How well do first-principles methods describe covellite CuS (P63/mmc)?

Cohesive energy: lab: 668 kJ/mol, or 3.46 eV per atom (heats of formation); 670.2 kJ/mol, or 3.473 eV per atom (298.15 K, atomisation enthalpy at 298 K) | calculated: r²SCAN 3.71 eV/atom; GGA-PBE 3.49 eV/atom; the RPA on formation and cohesion (on PBEsol's orbitals) 3.2 eV/atom; r²SCAN+rVV10 3.89 eV/atom; RPA, on the r²SCAN structure 3.25 eV/atom
Lattice constant a: lab: 3.792 Å (covellite); 3.8 Å (covellite); 3.794 Å (hexagonal covellite, powder, XRD) | calculated: HSE06 3.809 Å; GGA-PBE 3.806 Å; BEEF-vdW 3.843 Å; revTPSS 3.774 Å; vdW-DF3-opt2 3.782 Å; LDA 3.697 Å; PBE0 3.803 Å; r²SCAN+D4 3.755 Å; r²SCAN 3.771 Å; revPBE 3.84 Å; GGA-PBEsol 3.743 Å; revPBE+D3 3.732 Å; rev-vdW-DF2 3.789 Å; HSE06+D3 3.75 Å
Density: lab: 4.6 g/cm³ (hexagonal, 298 K); 4.7 g/cm³ (covellite) | calculated: r²SCAN+rVV10 4.8 g/cm³; GGA-PBE 4.596 g/cm³; r²SCAN+D3(BJ) 4.83 g/cm³; GGA-PBEsol 4.822 g/cm³; r²SCAN 4.73 g/cm³